DFT results

Q: What does DFT-r2SCAN give for monoclinic SrBa5O6 [C2/m, monoclinic]?
A: The B_0 is 78 GPa.

Q: What does r2SCAN+rVV10 give for orthorhombic InAsTe [Pnma, orthorhombic]?
A: The shear modulus of elasticity is 15 GPa and the Young's modulus of elasticity is 38 GPa.

Q: What does DFT-r2SCAN give for tetragonal CoMn2Si [I-4m2, tetragonal]?
A: The magnetic moment is 0.2 Bohr magnetons per atom.

Q: What does DFT-r2SCAN give for tetragonal Pd5FeAs [P4/mmm, tetragonal]?
A: The cell volume per atom is 15 Å^3/atom.

Q: What does r2SCAN+rVV10 give for the (001) surface of KLi2(OH)3 [P21/m]?
A: The specific surface energy is 0.3 J m⁻².

Task: estimate the DFT-r2SCAN result for a (211) slab of cubic GaNbCo2 [Fm-3m, cubic].
Answer: specific surface energy 2.7 J m⁻²

Task: estimate the DFT-HSE06 result for orthorhombic Gd2TeO6 [P2_12_12_1, orthorhombic] (remark: the magnetic order is undecided).
Answer: highest magnetic moment on any atom 6.88 μB, saturation magnetization 0.00 T and lowest energy among non-FM spin configurations, referenced to FM 0.0 meV per magnetic atom

Q: What does r2SCAN+rVV10 give for monoclinic SnLi2S3 [C2/c, monoclinic]?
A: The magnetic moment is 0.0 Bohr magnetons per atom.

Task: estimate the r2SCAN+DMFT at 600 K result for rhombohedral Nb3N2 [R-3c, rhombohedral].
Answer: proportion of states on the magnetic ions at the poorer edge of the DMFT band gap, defined as 0 if the gap is absent or set by a broad band 0.00 %

Q: What does DFT-r2SCAN give for tetragonal Ca5TeS4 [I4/mmm, tetragonal]?
A: The density ρ is 3.02 g/cm^3, the energy relative to competing phases is 66 meV per atom and the atomization energy per atom is 4.74 eV/atom.

Q: What does DFT-r2SCAN give for a (100) slab of tetragonal Al2Au7Li [I4/mmm, tetragonal]?
A: The work function is 4.5 eV.

Q: What does DFT-r2SCAN give for a (21-30) slab of CaCu5-type lanthanum pentanickel?
A: The work function is 3.5 eV.
In the lab, LaNi5 (phase not stated) shows a work function of 3.47 eV (1200 to 1450 K, thermionic, at maximum emission current, thermionic emission).

Task: estimate the DFT-r2SCAN result for a (201) slab of orthorhombic triiron boride [Pnma, orthorhombic].
Answer: specific surface energy 2.7 J m⁻²

Task: estimate the DFT-HSE06 result for Rb2Ba(CO3)2 [R-3m].
Answer: calculated electronic band gap 5.3 eV

Task: estimate the the RPA on formation and cohesion (on r2SCAN's orbitals) result for rhombohedral lead hexafluorosilicate (PbSiF6) [R-3, rhombohedral].
Answer: energy of formation from the elements within the RPA -3.05 eV/atom and cohesive energy in the random-phase approximation 4.53 eV/atom

Q: What does diffusion Monte Carlo on cohesion (with LDA's fixed nodes) give for triclinic Ba3P2O6 [P-1, triclinic]?
A: The DMC cohesive energy is 5.41 eV/atom.

Q: What does DFT-r2SCAN give for juangodoyite Na2CuC2O6?
A: The formation energy from the elements is -1.6 eV/atom.

Q: What does DFT-HSE06 give for hexagonal AlCa3Na3As4 [P6_3mc, hexagonal]?
A: The calculated E_g (direct) is 1.60 eV.

Q: What does r2SCAN+rVV10 give for cubic boron phosphide?
A: The shear modulus of elasticity is 174 GPa and the Young's modulus of elasticity is 390 GPa.
Experimentally, BP (F-43m) has a shear modulus of 136 GPa and a Young's modulus of 362 GPa (polycrystal, nanoindentation).

Task: estimate the DFT-HSE06 result for orthorhombic Na4Al3Si3O13CN [Ccc2, orthorhombic].
Answer: calculated electronic band gap 6.0 eV

Task: estimate the r2SCAN+rVV10 result for tetragonal GaCdAgTe3 [I-42d, tetragonal].
Answer: magnetic moment 0.0 Bohr magnetons per atom

Task: estimate the DFT-r2SCAN result for orthorhombic Fe7Ge4 [Cmcm, orthorhombic].
Answer: cell volume per atom 13 Å^3/atom

Task: estimate the DFT-r2SCAN result for a (100) slab of half-Heusler BiNiSc [F-43m, cubic] (no spin).
Answer: specific surface energy 1.3 J m⁻²

Task: estimate the r2SCAN+U result for orthorhombic CoTe2O5 [Pnma, orthorhombic].
Answer: B_0 52 GPa

Task: estimate the DFT-HSE06 result for CuAu-ordered GaInP2 [P-4m2, tetragonal].
Answer: calculated E_g (direct) 1.76 eV and calculated band gap with SOC 1.72 eV
In experiments on Ga0.5In0.5P (alloy, F-43m), the band gap is 1.85 eV (direct). In experiments on GaInP2 (alloy, F-43m), the band gap is 1.9 eV (295 K).

Task: estimate the DFT-r2SCAN result for the (11-1) surface of Fe3Ir4 [C2/m].
Answer: specific surface energy 2.6 J m⁻²

Q: What does r2SCAN+rVV10 give for Heusler ScPd2Sn [Fm-3m]?
A: The formation energy from the elements is -0.9 eV/atom.

Task: estimate the DFT-r2SCAN result for CaPrNi2O6 [P21/m].
Answer: formation energy from the elements -2.1 eV/atom

Q: What does DFT-r2SCAN give for corundum-type Ta2Mg4O9?
A: The cell volume per atom is 11 Å^3/atom.
Measurements on it find a volume of 10.82 Å³/atom (diffraction).

Task: estimate the DFT-r2SCAN result for hexagonal MnCa6N5 [P6_3/mcm, hexagonal].
Answer: magnetic moment 0.0 Bohr magnetons per atom

Q: What does diffusion Monte Carlo on cohesion (with LDA's fixed nodes) give for parawollastonite (CaSiO3) [P21/c]?
A: The DMC cohesive energy is 6.27 eV/atom.

Q: What does DFT-r2SCAN give for tetragonal Cr5B3 [I4/mcm, tetragonal]?
A: The shear modulus of elasticity is 215.8 GPa and the Young's modulus of elasticity is 526 GPa.